1. cubic perovskite TlMnF3, +0.75% uniaxial strain along [001]: DFT-LDA net magnetization 0.0 μB/atom
2. half-Heusler TbNiSb [#216]: HSE03 net magnetization 2.0 μB/atom
3. YMoSe3 [#156]: PBE+D3(BJ) net magnetization 0.2 μB/atom
4. cubic perovskite SrFeO3: GGA-PBEsol net magnetization 0.7 μB/atom [measured: saturation moment per atom = 0.7 μB (in a saturating field, 4 K, pulsed-field magnetization along [111])]
5. CuFeOSe [P3m1]: r²SCAN (remark: not the ground state) net magnetization 1.1 μB/atom
6. L12 MnPt3 [#221], at 3 GPa: r²SCAN net magnetization 1.2 μB/atom [measured: MnPt3 (Cu3Au type, Pm-3m) at ambient pressure: saturation moment per atom = 1.03 μB (77 K)]
7. TaNbCo4 [F-43m]: GGA-PBEsol net magnetization 0.2 μB/atom
8. CrNbSe2O10 [#75], on the lattice of CrNbS2O10: GGA-PBE net magnetization 0.1 μB/atom
9. Mn3InN [Pm-3m]: revPBE net magnetization 0.7 μB/atom [measured: saturation moment per atom = 0.618 μB (perovskite, ferromagnetic, per Mn atom)]
10. FeCo5 [#10], +3.6% shear strain between [010] and [001]: GGA-PBEsol net magnetization 1.7 μB/atom
11. HfVS4 [#164], +2% biaxial strain in the (0001) plane: PBE+D3(BJ) net magnetization 0.2 μB/atom
12. AgCrS2 [R3m], +2% uniaxial strain along [0001]: PBE+U net magnetization 0.8 μB/atom
13. Ba5V5O14 [#164]: PBE+U net magnetization 0.2 μB/atom
14. CoNiO2 [P2/m], +0.8% biaxial strain in the (100) plane: AM05 net magnetization 0.0 μB/atom
15. SbVSe4 [P-6m2], +1% uniaxial strain along [11-20]: PBE+D3(BJ) net magnetization 0.2 μB/atom
16. FeNiB2 [#74], +4.5% biaxial strain in the (001) plane: DFT-LDA net magnetization 0.2 μB/atom